Measurements on CdGeP2 (I-42d) find a band gap of 1.8 eV (chalcopyrite, 298 K). We ran DFT (LDA) on chalcopyrite cadmium germanium phosphide in #122 and found that its calculated electronic band gap is 0.69 eV.

We ran DFT (LDA) on TeBr in #2 (in the unit cell of TeI) and found that its directional harmonic mean hole mass ⟨1/mh*⟩⁻¹ is 2.220 m₀.

When Ba2CdO3 in #139 (in the unit cell of Sr2CdO3) is calculated with TASK (remark: doubtful), the average electron effective mass is 0.55 m₀.

We ran MACE-MPA-0 (machine-learned potential) on SbGa3N2P2 in P3m1 and found that its wavenumber of the lowest-lying optical phonon at the Brillouin zone centre (negative if imaginary) is 34.58 cm^-1.

We ran rSCAN on V4Ru8Ga3Si in Pmmm and found that its near-Fermi-level density of states (DOS, window half-width ≈ 0.4 eV) is 0.526 states/eV per atom.

When CaMgNiGa2 in #123 (at 6 GPa) is calculated with DFT-PBEsol, the average volume per atom is 18.2 Å³/atom.

As measured, C4Cl4S3 (P-1) at ambient pressure has a volume of 21.18 Å³/atom (180 K, diffraction). We ran HSE06+D3 on C4Cl4S3 in #2 (at 2 GPa) and found that its average volume per atom is 19.1 Å³/atom.

We ran DFT-r2SCAN on Hf2V3Rh in R-3m (+1% biaxial strain in the (0001) plane) and found that its average volume per atom is 16.3 Å³/atom.

We ran PBEsol+DMFT on δ′-Ti2N in I41/amd and found that its max. long-lived d moment (PM state) is 0.080 μ_B, its largest instantaneous d-shell magnetic moment is 1.557 μ_B and its quasiparticle mass renormalization is 1.201.

Experiment gives Bi2S3 (Pnma) a smallest direct gap of 1.7 eV (electrodeposited film). We ran DFT-HSE06 on bismuth sulfide in #56 ((001) plane strained biaxially by +2.4%) and found that its calculated minimum direct band gap is 2.551 eV.

When Pb2HgSnTeSe3 in Pm is calculated with DFT-HSE06, the near-Fermi-level density of states (DOS, window half-width ≈ 0.2 eV) is 0.036 states/eV per atom.

We ran DFT-r2SCAN on Ta2NbW2Al4 in #12 and found that its near-Fermi-level density of states (DOS, window half-width ≈ 0.2 eV) is 0.445 states/eV per atom.

We ran DFT-r2SCAN on TiWRu3Co3 in #115 ((100) plane strained biaxially by -1%) and found that its near-Fermi-level density of states (DOS, window half-width ≈ 0.2 eV) is 0.954 states/eV per atom, its elastic strain energy is 2.725 meV per atom and its average in-plane normal stress (+ tensile, − compressive) is -3.501 GPa.

We ran DFT-PBEsol on ZrNbSi2As2 in #99 and found that its formation enthalpy is -0.77 eV/atom.

We ran PET-OMat-S (machine-learned potential) on Co3Pd4Ni in #25 (+1% uniaxial strain parallel to [010]) and found that its elastic strain energy is 0.892 meV per atom and its uniaxial stress (tension positive) is 2.138 GPa.

We ran WC on magnesium acetylide in #139 and found that its calculated electronic band gap is 1.16 eV.